DFT results

Experimentally, SnO2 (P42/mnm) has a band gap of 3.5 eV (approximate). We ran WC on cassiterite (SnO<sub>2</sub>) and found that its calculated energy gap is 0.48 eV.

We ran MACE-MPA-0 (machine-learned potential) on BiCuO<sub>2</sub> (P3m1, #156) and found that its lowest ω<sub>opt</sub>(Γ) (< 0 if imaginary) is -97.41 cm⁻¹.

When Na<sub>2</sub>H<sub>2</sub>OS (Pm, #6) (uniaxial [001] strain of -0.8%) is calculated with LDA, the a-axis lattice constant is 3.484 Å, the lattice parameter b is 3.801 Å, the c is 5.928 Å, the theoretical density is 2.059 g/cc, the ⟨d<sub>NN</sub>⟩ is 1.543 Å and the distance from oxygen to the closest atom in its first coordination shell is 0.978 Å.

In the lab, unstrained Sb2SeTe2 (R-3m) shows a volume of 30.32 Å³/atom (302 K, diffraction). When tetradymite-type Sb2SeTe2 (R-3m) (+2.4% uniaxial strain along [0001]) is calculated with PBE+D3(BJ), the average volume per atom is 30.1 Å³ per atom.

When ScGaO<sub>3</sub> (R-3, #148) (at the lattice parameters of GaAlO<sub>3</sub>) is calculated with PBEsol, the ⟨d<sub>NN</sub>⟩ is 1.869 Å and the avg. NN distance at the Sc site (6 neighbors) is 2.019 Å.

We ran PBE on cubic TiPbO<sub>3</sub> (relaxed from Pmmm) and found that its energy relative to the Pm-3m phase is 0.00 meV atom⁻¹.

When WAsF (P-6m2, #187) is calculated with PW91 (remark: doubtful: it includes the strain energy of another functional's geometry), the formation energy from the elements is -0.36 eV per atom.

We ran PET-OMAD-S (machine-learned potential) on MoTaTi<sub>2</sub>Si<sub>4</sub> (Pmm2, #25) and found that its formation energy from the elements is -0.46 eV per atom.

We ran PET-OMat-S (machine-learned potential) on L12 Fe<sub>3</sub>Pt (remark: without LO-TO splitting) and found that its ω<sub>max</sub>(Γ) is 264 cm⁻¹.

When a two-dimensional (2D) nanosheet of Bi<sub>2</sub>S<sub>3</sub> (-1% equibiaxial in-plane strain) is calculated with PBEsol, the ionization potential (IP) is 5.84 eV.

When MoW<sub>3</sub>Se<sub>8</sub> (Imm2, #44) is calculated with GFN1-xTB (tight binding) (remark: doubtful), the conduction-band effective mass is 0.72 m_0.

In experiments on MgGeO3 (C2/c), the volume is 10.88 Å³/atom (293 K, diffraction). When clinopyroxene MgGeO3 (C2/c) is calculated with PBE, the average volume per atom is 11.3 Å³ per atom.